DFT results

PBE0@PBE predicts that wurtzite GaN [P63mc] has a calculated Eg^dir of 3.571 eV. In the lab, it shows a band gap of 3.45 eV (wurtzite, 298 K).
DFT (PBE) predicts that CdZnSSe [Cm] (+3% biaxial strain in the (010) plane) has a longest Cd bond length in the first coordination shell of 2.723 Å and an out-of-plane strain ε⊥ for the (010) orientation of -2.440 %.
DFT (PBEsol) predicts that MgCd2ZnTe4 [P3m1] has a C13 of 27.43 GPa, a C33 of 73.90 GPa, a C44 of 11.66 GPa, a Hill-averaged Poisson ratio of 0.345, a speed of sound (longitudinal, polycrystalline) of 3.370 km s⁻¹ and a polycrystalline transverse sound velocity of 1.638 km s⁻¹.
DFT (PBEsol) gives h-TiAl₂ an atomic volume of 15.5 A^3/atom. In experiments on it, the volume is 16.09 Å³/atom (diffraction).
PET-OMat-S (machine-learned potential) gives Mg3ZnO4 [C2/m] (+1.5% biaxial strain in the (001) plane, other dimensions held) (remark: without LO-TO splitting) a highest phonon wavenumber at q = 0 (without LO–TO splitting) of 519 cm^-1.
Stillinger-Weber (force field) predicts that wurtzite HgSe has a bulk elastic modulus of 52 GPa. Measurements on HgSe (F-43m) find a bulk modulus of 50 GPa.
DFT (LDA) predicts that Mn₂PF [R-3m] (remark: not the ground state) has a magnetic moment of 1.70 μB/atom.
DFT (PBE) gives a freestanding sheet of Sn₂STe (+2% equibiaxial in-plane strain) a ΔE vs. the undeformed cell of 7.247 meV atom⁻¹ and an average in-plane stress (tensile positive) of 1.163 N/m.
DFT (PBEsol) predicts that MoIrCuAl₆ [I4mm] has a calculated band-gap energy of 0.00 eV.
DFT (PBE) gives GeSiO₄ [P2₁] a conduction-band effective mass of 0.59 m₀.
hybrid DFT (HSE06) gives Cu₂O [R-3m] (+2.4% uniaxial deformation along [1-100]) a calculated Eg^dir of 2.651 eV. In the lab, unstrained Cu2O (cubic, Pn-3m) shows a band gap of 2.17 eV (298 K).
MACE-MPA-0 (machine-learned potential) gives InAl₂N₃ [Cm] ((010) in-plane biaxial strain of -1.2%) an atomic volume of 12.0 A^3/atom.
MACE-MPA-0 (machine-learned potential) gives MnFe₂Ru₂Ni₇ [Pmmm] a minimum optical phonon frequency ω_min at the Γ point (imaginary modes negative) of 99.86 cm^-1.
DFT (r2SCAN) predicts that Na₃V₆N₁₁ [P4bm] has a conduction-band effective mass of 1.57 m₀.
optB88-vdW predicts that a freestanding sheet of Ge₂SSe (+2% equibiaxial in-plane strain) has an electron affinity of 3.51 eV.
MACE-MPA-0 (machine-learned potential) predicts that Al₄NSb₃ [P-4m2] (remark: doubtful: it relaxed to a cell whose proportions differ from the given one's by over 8%) has an atomic volume of 23.2 A^3/atom.